Within PW91, the (110) surface of CuTe2I [P21/c] (8.0 Å film) (remark: doubtful: the gap is so narrow that the bands may be crossed or inverted) is found to have a calculated energy gap of 0.1 eV. As measured, bulk CuTe2I (P21/c) has an optical gap of 1.2 eV (single crystal, 298 K, spectral reflectance). The (001) surface of α-cristobalite silica [P4<sub>3</sub>2<sub>1</sub>2, #96] (7.0 Å thick film) was studied in PBEsol, where its calculated energy gap equals 3.5 eV. In experiments on bulk SiO2 (phase not stated), the band gap is 9.0 eV (300 K). rhombohedral yttrium orthoaluminate (YAlO<sub>3</sub>) [R-3c, #167] was studied in LDA, where its calculated energy gap equals 5.0 eV. Within r2SCAN, a sheet of MoSeTe [P-3m1] (3 layers) is found to have a calculated energy gap of 0.7 eV. The (110) surface of c-boron nitride (6.4 Å thick film) was studied in PBEsol, where its calculated energy gap equals 2.1 eV. Experiment gives bulk BN (cubic, F-43m) a band gap of 6.4 eV. Within optB88-vdW, the (001) surface of cubic scandium nitride (4.5 Å thick film) is found to have a calculated energy gap of 0.6 eV. In experiments on bulk ScN (Fm-3m), the band gap is 0.9 eV. The (101) surface of Li2PdH4 [I4/mmm] (3.7 Å film) was studied in HSE06, where its calculated energy gap equals 3.5 eV. The (0001) surface of trigonal tellurium [P3<sub>1</sub>21, #152] (9.9 Å thick film) was studied in MS2, where its calculated energy gap equals 0.0 eV. Experiment gives bulk Te (P3121) a band gap of 0.33 eV (0 K). Within r2SCAN, La2FeAlO6 [R-3] (remark: not the ground state) is found to have a calculated energy gap of 1.7 eV. Within HSE06@PBE, the (010) surface of SiSn [Amm2] (16.9 Å film, hydrogen-capped) is found to have a calculated energy gap of 1.3 eV. A sheet of Janus SnSSe [P3m1] (5 layers) was studied in PBE+D3(BJ), where its calculated energy gap equals 0.2 eV. As measured, SnSSe (alloy, P-3m1) has a band gap of 1.59 eV (nanostructure, diffuse reflectance). Within RPBE, the (110) surface of cubic aluminum nitride (AlN) [F-43m, #216] (7.7 Å thick film) is found to have a calculated energy gap of 2.4 eV. In experiments on bulk AlN (zinc blende, F-43m), the band gap is 5.34 eV (indirect).